cadmium metaarsenate in No. 162; HSE06@PBE; calculated band gap: 3.8 eV
Mg3H2Cl4(100) surface in No. 139, 10.9 Å thin film; PBE+D3; calculated band gap: 4.2 eV
SrBi2O6 in No. 162; vdW-DF-cx; calculated band gap: 1.4 eV [measured: optical gap = 1.93 eV (diffuse reflectance)]
CaSiTe3 in No. 160, 2D form, 2-layer; optB88-vdW; calculated band gap: 0.0 eV
ZnSnO3 in C2/m; DFT (r2SCAN); calculated band gap: 1.3 eV [measured: ZnSnO3 (phase not stated): band gap = 3.5 eV (1e+20 carriers per cm³)]
Fe2Co3Ga(110) surface in No. 123, 6.0 Å thin film; DFT-PBEsol; calculated band gap: 0.0 eV
AgAsO2(001) surface in No. 5, 12.6 Å thin film; HSE06@PBE; calculated band gap: 3.5 eV
Al2BN3(100) surface in No. 36, 13.4 Å thin film; DFT (LDA); calculated band gap: 2.9 eV
LaTiGe2(001) surface in No. 63, 6.2 Å thin film; DFT-PBE; calculated band gap: 0.0 eV
CoWP in Pnma; revPBE; calculated band gap: 0.0 eV
Sr2ZrSnO6(100) surface in No. 87, 5.8 Å thin film; HSE06@PBE; calculated band gap: 4.5 eV
Li4Cl3F in No. 221; DFT-PBEsol; calculated band gap: 5.7 eV
magnesium germanium nitride(11-20) surface in No. 156, 8.0 Å thin film; hybrid DFT (HSE06); calculated band gap: 2.0 eV [measured: MgGeN2 (Pna21): band gap = 4.28 eV (film, optical transmittance)]
In2SeS in No. 156, 2D form, 1-layer; DFT-PBE; calculated band gap: 1.8 eV
ScGa2PO7 in No. 8; GW (G0W0 from PBE); calculated band gap: 6.5 eV
AuAg3 in R-3m, (11-20) surface, 4.4 Å film; DFT-PBE; calculated band gap: 0.0 eV
Hf3ZrMn8 in No. 156; DFT-PBEsol; calculated band gap: 0.0 eV
face-centered cubic lithium metal(001) surface, 17.2 Å thin film; PW91; calculated band gap: 0.0 eV [measured: bulk Li (phase not stated): band gap = 0 eV (a metal, no gap)]
3R-molybdenum disulphide in No. 160, 2D form, 1-layer; rev-vdW-DF2; calculated band gap: 1.7 eV
α-lithium aluminum oxide(11-20) surface, 7.1 Å thin film; PBE+D3(BJ); calculated band gap: 3.3 eV
IrNiGeSi(110) surface in No. 25, 9.1 Å thin film; DFT-PBEsol; calculated band gap: 0.0 eV
CdI2-type magnesium bromide, 2D form, 1-layer; PBE+D2; calculated band gap: 4.8 eV [measured: bulk MgBr2 (P-3m1): band gap = 8.2 eV]
B20 nickel monosilicide; AM05; calculated band gap: 0.0 eV [measured: NiSi (Pnma): band gap = 0 eV (a metal, no gap)]
NiPdGe2(100) surface in No. 31, 7.0 Å thin film; optB86b-vdW; calculated band gap: 0.0 eV